Simulation summary

Calculations on the Rh-In compound RhIn3 [#136] with r2SCAN meta-GGA yield an electronic density of states near the Fermi level (within about 0.4 eV) of 0.263 states/eV per atom. When ScFe6Ge6 (P6/mmm) is measured, the ordered moment is 1.52 μB (for Fe, 2 K, powder neutron diffraction). With DFT (PBE), we obtain for the scandium iron germanide ScFe6Ge6 [#191] an electronic density of states near the Fermi level (within about 0.4 eV) of 0.792 states/eV per atom, a spin polarization near EF of -21.64 % and a largest local magnetic moment (spin contribution) of 1.893 μ_B. Experiment gives unstrained HfMn6Sn6 (P6/mmm) an ordered moment of 2.18 μB (for Mn, at 2 K, by neutron diffraction). Calculations on the Hf-Mn-Sn compound HfMn6Sn6 [#191] (ε_biax = +0.75% in the (0001) plane) with WC yield an electronic density of states near the Fermi level (within about 0.4 eV) of 0.577 states/eV per atom, a spin polarization near EF of -2.76 % and a largest local magnetic moment (spin contribution) of 2.374 μ_B. Calculations on YBiTe2 [P3m1] (+5.4% shear strain between [1-100] and [0001]) with PBE+D3(BJ) (remark: doubtful) yield an electronic density of states near the Fermi level (within about 0.4 eV) of 0.503 states/eV per atom.